Calculated properties

Calculations on trigonal InGa2AlP4 (#156) with DD-RSH-CAM yield a computed widest DOS gap near the Fermi level EF of 1.948 eV and a computed occupied-unoccupied gap of 1.948 eV.
Calculations on monoclinic MgTiNb2O8 (#5) with LDA+U yield a computed widest DOS gap near the Fermi level EF of 2.692 eV and a computed occupied-unoccupied gap of 2.692 eV.
With hybrid DFT (HSE06), we obtain for C substituting for N (site 2 of 2) in Ga3N2P (P31m) (1 in 12) a computed widest DOS gap near the Fermi level EF of 0.588 eV and a computed occupied-unoccupied gap of 0.000 eV.
Calculations on a strontium dopant on a barium site in orthorhombic Ba2CaF6 (#71) (1 out of 8) with r2SCAN+D3(BJ)-ATM yield a computed widest DOS gap near the Fermi level EF of 7.334 eV and a computed occupied-unoccupied gap of 7.334 eV.
Calculations on hexagonal InGaS2 (#186) with HSEsol yield a computed widest DOS gap near the Fermi level EF of 1.891 eV and a computed occupied-unoccupied gap of 1.891 eV.
Calculations on cubic Mg15PdC8 (#216) with MS1 (remark: doubtful: the moment doesn't fit the electron count, so bands are partly filled on this k-mesh) yield a computed widest DOS gap near the Fermi level EF of 0.913 eV and a computed occupied-unoccupied gap of 0.000 eV.
With hybrid DFT (HSE06), we obtain for the neutral lithium self-interstitial in orthorhombic LiMnO4 (#63) (48 atoms per supercell) a computed widest DOS gap near the Fermi level EF of 2.525 eV and a computed occupied-unoccupied gap of 0.000 eV.
Calculations on a neutral tellurium vacancy (next to 3 Mg and 1 Zn) in monoclinic MgZn4S3Te2 (#8) (30 atoms per supercell) with hybrid DFT (HSE06) yield a computed widest DOS gap near the Fermi level EF of 0.906 eV and a computed occupied-unoccupied gap of 0.906 eV.
Calculations on an yttrium dopant on a silver site in cubic AgBC4N4 (#215) (1 out of 4) with hybrid DFT (HSE06) yield a computed widest DOS gap near the Fermi level EF of 4.258 eV, a computed occupied-unoccupied gap of 0.804 eV, a net spin magnetic moment per cell of 2 μB and a largest atomic spin magnetic moment of 0.610 μB.
With r2SCANh, we obtain for neutral copper on the selenium site in tetragonal Sr2Cu2SSeF2 (#99) (32 atoms per supercell) (remark: doubtful) a computed widest DOS gap near the Fermi level EF of 1.300 eV and a net spin magnetic moment per cell of 1 μB.
Calculations on cubic K2LiCrF6 (#225) with OFR2 yield a computed widest DOS gap near the Fermi level EF of 2.835 eV and a computed occupied-unoccupied gap of 2.835 eV.
Calculations on a sulfur dopant on a tellurium site (site 5 of 6) in triclinic Mg3CdZn2Te6 (#1) (1 out of 24) with DD-RSH-CAM yield a computed widest DOS gap near the Fermi level EF of 2.776 eV and a computed occupied-unoccupied gap of 2.776 eV.
With r2SCANh+SOC, we obtain for Se substituting for O in scheelite-type LuVO4 (I41/a) (6.25% Se) a computed widest DOS gap near the Fermi level EF of 2.058 eV and a computed occupied-unoccupied gap of 2.058 eV. In experiments on undoped LuVO4 (I41/amd), the band gap is 3.8 eV (single crystal).
Calculations on tetragonal Ga2S2Te (#109) with HSEsol yield a computed widest DOS gap near the Fermi level EF of 2.965 eV and a computed occupied-unoccupied gap of 2.965 eV.
Calculations on monoclinic Sr4SSe3 (#13) with DD-PBE0 yield a computed widest DOS gap near the Fermi level EF of 3.601 eV and a computed occupied-unoccupied gap of 3.601 eV.
Calculations on a neutral oxygen vacancy (site 2 of 3) in monoclinic Cr3Mn3O8 (#12) (28 atoms per supercell) with r2SCANh (remark: not the ground state; doubtful) yield a computed widest DOS gap near the Fermi level EF of 0.946 eV and a computed occupied-unoccupied gap of 0.946 eV.
Calculations on trigonal SrInP (#156) with hybrid DFT (HSE06) yield a computed widest DOS gap near the Fermi level EF of 0.967 eV and a computed occupied-unoccupied gap of 0.967 eV.
With DD-r2SCANH, we obtain for neutral bismuth on the calcium site (site 2 of 2) in tetragonal Ca8AuBi5 (#82) (28 atoms per supercell) (remark: doubtful) a computed widest DOS gap near the Fermi level EF of 0.590 eV and a computed occupied-unoccupied gap of 0.590 eV.
With hybrid DFT (HSE06), we obtain for triclinic MgAuF5 (#2) a computed widest DOS gap near the Fermi level EF of 4.518 eV and a computed occupied-unoccupied gap of 4.518 eV.
Calculations on a boron dopant on an aluminum site (site 2 of 2) in trigonal Sc2InAl3N6 (#164) (1 out of 12) with DD-PBE0 yield a computed widest DOS gap near the Fermi level EF of 1.521 eV and a computed occupied-unoccupied gap of 1.521 eV.
With HSE12s, we obtain for rhombohedral Ga3AlAs3Sb (#160) a computed widest DOS gap near the Fermi level EF of 0.758 eV and a computed occupied-unoccupied gap of 0.758 eV.
With v2-sregTM, we obtain for monoclinic Zn8SeTe7 (#8) a computed widest DOS gap near the Fermi level EF of 1.352 eV and a computed occupied-unoccupied gap of 1.352 eV.
Calculations on a neutral tellurium vacancy in tetragonal Be2CdHgTe4 (#82) (40 atoms per supercell) with hybrid DFT (HSE06) yield a computed widest DOS gap near the Fermi level EF of 2.188 eV and a computed occupied-unoccupied gap of 2.188 eV.
With DFT (r2SCAN), we obtain for a hafnium dopant on a vanadium site in palmierite-type Sr3V2O8 (1 out of 4) a computed widest DOS gap near the Fermi level EF of 3.602 eV and a computed occupied-unoccupied gap of 0.072 eV. In the lab, undoped Sr3V2O8 (R-3m) shows a band gap of 3.45 eV (powder, 295 K, UV-visible diffuse reflectance).
Calculations on a magnesium dopant on a zinc site (site 2 of 4) in triclinic Hg2Zn4S3Se3 (#1) (1 out of 8) with hybrid DFT (HSE06) yield a computed widest DOS gap near the Fermi level EF of 1.494 eV and a computed occupied-unoccupied gap of 1.494 eV.
Calculations on an arsenic dopant on a selenium site (site 1 of 2) in monoclinic Zn5SSe2Te2 (#8) (1 out of 6) with hybrid DFT (HSE06) yield a computed widest DOS gap near the Fermi level EF of 1.853 eV and a computed occupied-unoccupied gap of 0.000 eV.
Calculations on a neutral Li interstitial in In6GaAs7 (I-4m2) (28-atom cell) with hybrid DFT (HSE06) yield a computed widest DOS gap near the Fermi level EF of 0.284 eV and a computed occupied-unoccupied gap of 0.000 eV.
With hybrid DFT (HSE06), we obtain for a neutral Sb-on-S antisite (next to 2 Sb and 1 Y) in K2YSbS4 (P2/m) (32-atom cell) a computed widest DOS gap near the Fermi level EF of 1.849 eV, a computed occupied-unoccupied gap of 0.101 eV, a net spin magnetic moment per cell of 1 μB and a largest atomic spin magnetic moment of 0.175 μB.
With rSCAN, we obtain for orthorhombic Sc7AlN8 (#47) a computed widest DOS gap near the Fermi level EF of 0.437 eV and a computed occupied-unoccupied gap of 0.437 eV.
With hybrid DFT (HSE06), we obtain for a phosphorus dopant on a selenium site (next to 1 Sb and 2 Y) in monoclinic K2YSbSe4 (#10) (1 out of 16) (remark: doubtful: the cells may differ in a second way, such as a distortion that only some of them made, so their differences needn't come from the stated change) a computed widest DOS gap near the Fermi level EF of 1.974 eV.
With hybrid DFT (HSE06), we obtain for monoclinic Si4C (#5) a computed widest DOS gap near the Fermi level EF of 1.093 eV and a computed occupied-unoccupied gap of 1.093 eV. Measurements on Si0.8C0.2 (alloy, amorphous) find a band gap of 2.0 eV (film, plasma-deposited from SiH4 and C2H4).
With DSH+SOC, we obtain for monoclinic KCuBi2S4 (#4) a computed widest DOS gap near the Fermi level EF of 0.932 eV and a computed occupied-unoccupied gap of 0.932 eV.